With SevenNet-l3i5 (machine-learned potential), we obtain for infinite-layer CaFeO2 in P4/mmm, tetragonal an average volume per atom of 12.9 Å³/atom. When it is measured, the volume is 12.69 Å³/atom (diffraction). With PBEsol, we obtain for CoTiNiAl in Pmmm, orthorhombic an average volume per atom of 12.2 Å³/atom. Calculations on wurtzite CdTe in P63mc (at 0.5 GPa) with vdW-DF-cx yield an average volume per atom of 34.0 Å³/atom. As measured, CdTe (F-43m) at ambient pressure has a volume of 34.01 Å³/atom (diffraction). Calculations on Hf3ZrC4 in R-3m with PET-OMat-S (machine-learned potential) yield an average volume per atom of 12.7 Å³/atom. Calculations on BaHF in F-43m with PBEsol yield an average volume per atom of 19.9 Å³/atom. With PBE, we obtain for antiperovskite La3InN in Pm-3m, cubic an average volume per atom of 27.2 Å³/atom. As measured, La3InN (Pm-3m) has a volume of 26.96 Å³/atom (diffraction). Calculations on Pt2Sb3 in P63/mmc, hexagonal with SevenNet-0 (machine-learned potential) yield an average volume per atom of 22.9 Å³/atom. With PBE, we obtain for Cd2In3GaO8 in R-3m, rhombohedral (under biaxial strain of -1.6% in the (0001) plane) an average volume per atom of 13.5 Å³/atom.